Calculated properties

Compound; Symmetry; Functional; Remark; V/N [Å3/atom]; experiment
orthorhombic Y3AsSb2; #69; LDA; -; 26.2; -
monoclinic AlGaB2P4; #8; PBEsol; -; 15.5; -
B2 RuTi; -; PET-OMAD-S (machine-learned potential); -; 14.1; volume = 14.42 Å³/atom (diffraction)
monoclinic TiZrLi4O6; #5; r²SCAN; -; 9.3; -
monoclinic NiZr2S4; #8; PBEsol; -; 18.6; -
orthorhombic CoNb5; #65; PBEsol; -; 16.2; -
CdZn3Se3Te; P3m1; PBEsol; -; 25.0; -
wolframite-type TaInO4; -; MS2; -; 12.1; volume = 11.98 Å³/atom (diffraction)
rhombohedral Sb2SSe2; #166; rev-vdW-DF2; -; 26.1; -
tetragonal Pd3FeTi4; #123; EAM (force field); -; 16.0; -
rhombohedral LaFAt2; #160; HSE06+D3; -; 33.4; -
monoclinic TiK2Br4I2; #12; PBEsol; -; 33.2; -
orthorhombic ScTe2; #71; PBEsol; -; 25.9; -
hexagonal GaHf6Sb2; #189; HISS; -; 21.0; -
tetragonal TlLi2I3; #115; HSE06; -; 34.9; -
hexagonal NaCs2As; #194; HSE06; -; 42.4; -
monoclinic Sn5Se5S; #12; r²SCAN; -; 27.0; -
monoclinic ZnPdPt2Mg4; #12; PET-MAD-S 1.6 (machine-learned potential); -; 15.8; -
orthorhombic BiIn4P3; #74; r²SCAN; -; 30.1; -
monoclinic Al6Ti4WMo; #8; PET-MAD-S 1.6 (machine-learned potential); doubtful: it relaxed to a cell whose proportions differ from the given one's by over 8%; 15.7; -
orthorhombic AuAg3S2; #72; PBEsol; doubtful: it relaxed to a cell whose proportions differ from the given one's by over 8%; 18.4; AuAg3S2 (P4132): volume = 19.13 Å³/atom (diffraction)
Cs2ZnCl3F2; Amm2; LDA; doubtful: it relaxed to a cell whose proportions differ from the given one's by over 8%; 23.1; -
MgZn4Se4Te; Cm; PET-OMAD-S (machine-learned potential); -; 24.2; -
rhombohedral Ga2Fe3; #166; PBEsol; -; 13.0; -
cubic Cd7MgSi4; #215; PET-OMAD-S (machine-learned potential); -; 21.4; -
tetragonal BiZnSrSb; #139; PBEsol; -; 27.6; -
monoclinic Al12AgCu; #12; EAM (force field); -; 16.3; -
Ag4Al; I4/m; LDA; -; 15.9; -
tetragonal Ti3ZrN4H4; #107; r²SCAN; -; 10.1; -
trigonal CrLiSe2; #164; r2SCAN+rVV10; -; 18.2; -
trigonal Ti2TaSiC4; #156; r²SCAN; -; 12.7; -
orthorhombic GaAlRu; #43; PET-OMat-S+D3(BJ) (machine-learned potential); -; 13.7; -